Calculated properties

With r²SCAN, we obtain for FeNi2Pt (P4/mmm) a largest atomic moment of 3.36 μB, a magnetisation of 1.26 T, a size of the spin polarisation at Fermi level of 55 % and a lead of parallel spins over the best other order of 88 meV per magnetic atom. Calculations on Pt2CsS3 (R-3m) with HSEsol yield a formation energy of -0.87 eV per atom. With r²SCAN+U+rVV10, we obtain for FeAgOBr2 (P2_1/c) a largest atomic moment of 3.68 μB, a magnetisation of 0.00 T and a lead of parallel spins over the best other order of -176 meV per magnetic atom. With GGA-PBE, we obtain for Al2MgO4 spinel a volume of 9.7 Å³ per atom. In experiments on it, the volume is 9.87 Å³/atom (diffraction). With r²SCAN+rVV10, we obtain for cubic Rb3Sb (Fm-3m) a density of 3.76 g/cm³, an energy above competing phases of -55 meV/atom and a cohesive energy of 1.84 eV/atom. In experiments on Rb3Sb (cubic), the density is 3.64 g/cm³ (X-ray density). Calculations on CaO6 (Fddd) with r²SCAN yield a volume of 11.9 Å³ per atom. With r²SCAN+U, we obtain for MgFeS2O8 (C2/m) a largest atomic moment of 3.46 μB, a magnetisation of 0.34 T and a lead of parallel spins over the best other order of 0.0 meV per magnetic atom. With HSE, we obtain for Bi4O5Se (C2/m) a theoretical least direct gap of 1.39 eV. With r²SCAN, we obtain for FeNa2RbO2 (I4/mmm) a density of 3.45 g/cm³, an energy above competing phases of 50 meV/atom and a cohesive energy of 3.46 eV/atom. Calculations on CuYSiSe4 (I-4) with r²SCAN+rVV10 yield a shear modulus of 21.4 GPa and a Young's modulus of 56.7 GPa. Calculations on TlI-type AgCl with r²SCAN yield a formation energy of -0.61 eV per atom. In experiments on AgCl (cubic, Fm-3m), the formation enthalpy is -127 kJ/mol, or -0.6581 eV/atom (298 K). Calculations on high-pressure hexagonal Li2CO3 with HSE yield a theoretical least direct gap of 6.40 eV, a density of 2.53 g/cm³ and an energy above competing phases of 73 meV/atom. Experiment gives Li2CO3 (C2/c) an optical gap of 7.5 eV (roughly, between 7.1 and 7.6 eV by the onset's assumed shape, at 295 K, by reflection electron energy loss spectroscopy). Experiment gives Li2CO3 (monoclinic, C2/c) a density of 2.11 g/cm³. With r²SCAN+U, we obtain for FeMnCa2O5 (Ima2) a volume of 12.3 Å³ per atom. With GGA-PBE, we obtain for Os4TaY (F-43m) a net magnetic moment of 0.00 μB per atom. Calculations on Pa2NTe2 (P-3m1) with vdW-DF-cx (remark: the magnetic order is undecided) yield a net magnetic moment of 0.15 μB per atom. Calculations on ZnCu5O8 (I-4m2) with r²SCAN yield a theoretical least direct gap of 0.35 eV. Calculations on SrRa4O5 (R-3m) with HSE yield a net magnetic moment of 0.00 μB per atom. With HSE06+D3, we obtain for CdI2-type MnI2 a volume of 31.9 Å³ per atom. Calculations on NaAs2F7 (Pmmn) with r²SCAN+rVV10 yield a net magnetic moment of 0.00 μB per atom. With r²SCAN+U, we obtain for LiCrCl2F (C2/c) a formation energy of -1.98 eV per atom. Calculations on K2Fe4UO10 (R3) with r²SCAN+U yield a net magnetic moment of 0.00 μB per atom. Calculations on AgBiSe2O8 (I-4) with HSE yield a formation energy of -0.69 eV per atom. With r²SCAN, we obtain for Re2Mo3Nb3 (R32) a formation energy of -0.14 eV per atom. With GGA-PBE, we obtain for MgF2 (P6_3/mmc) a volume of 34.7 Å³ per atom. Experiment gives MgF2 (P42/mnm) a volume of 10.87 Å³/atom (diffraction).